First-principles data

We ran PBE on Sr2H3I in P-3m1, trigonal (ε_[1-100] = +1%, uniaxial) (remark: without LO-TO splitting) and found that its highest optical phonon frequency at Γ is 919 1/cm. When CaPd2As2 in I4/mmm, tetragonal ((001) biaxial strain, ε∥ = +3%, ε⊥ = 0) is calculated with PBE (remark: without LO-TO splitting), the highest optical phonon frequency at Γ is 192 1/cm. We ran MACE-MPA-0 (machine-learned potential) on Fe5Pd in P-3m1 (remark: not the ground state; without LO-TO splitting) and found that its highest optical phonon frequency at Γ is 185 1/cm. We ran LDA on MgCdPI in P3m1 (+1% biaxial strain in the (0001) plane, other dimensions held) (remark: without LO-TO splitting) and found that its highest optical phonon frequency at Γ is 397 1/cm. When ordered InP0.5As0.5 in P-4m2, tetragonal (under an applied pressure of 1 GPa) is calculated with PBEsol (remark: without LO-TO splitting), the highest optical phonon frequency at Γ is 301 1/cm. We ran PBE on δ-tungsten mononitride in P-6m2, hexagonal (remark: without LO-TO splitting) and found that its highest optical phonon frequency at Γ is 458 1/cm. When magnesium hafnate in P4mm, tetragonal is calculated with MACE-MPA-0+D3(BJ) (machine-learned potential) (remark: without LO-TO splitting), the highest optical phonon frequency at Γ is 650 1/cm. When FePd in Pm-3m is calculated with PBEsol (remark: not the ground state; without LO-TO splitting), the highest optical phonon frequency at Γ is 180 1/cm. When Ga5P2As2Sb in Cm, monoclinic is calculated with PET-OMAD-S+D3(BJ) (machine-learned potential) (remark: without LO-TO splitting), the highest optical phonon frequency at Γ is 363 1/cm. We ran optB88-vdW on a sheet of WSe2 (remark: without LO-TO splitting) and found that its highest optical phonon frequency at Γ is 296 1/cm. We ran SevenNet-0 (machine-learned potential) on AuCuSn2 in Imm2, orthorhombic (remark: without LO-TO splitting) and found that its highest optical phonon frequency at Γ is 177 1/cm. When IrCo3GeSi3 in R3, rhombohedral is calculated with SevenNet-0 (machine-learned potential) (remark: without LO-TO splitting), the highest optical phonon frequency at Γ is 366 1/cm. When V4Ni4SnSi3 in P-43m, cubic is calculated with PET-OMat-S (machine-learned potential) (remark: without LO-TO splitting), the highest optical phonon frequency at Γ is 360 1/cm. When W2Mo2BP in P21, monoclinic is calculated with PET-MAD-S 1.6 (machine-learned potential) (remark: without LO-TO splitting), the highest optical phonon frequency at Γ is 652 1/cm. When Cs4SnPI3 in P-6m2, hexagonal is calculated with SevenNet-l3i5+D3(BJ) (machine-learned potential) (remark: without LO-TO splitting), the highest optical phonon frequency at Γ is 294 1/cm. Experiment gives unstrained MoTe2 (P63/mmc) a highest zone-centre phonon of 290 cm⁻¹ (micro-Raman). We ran rev-vdW-DF2 on hexagonal molybdenum(IV) telluride ((0001) plane strained biaxially by +2%) (remark: without LO-TO splitting) and found that its highest optical phonon frequency at Γ is 281 1/cm.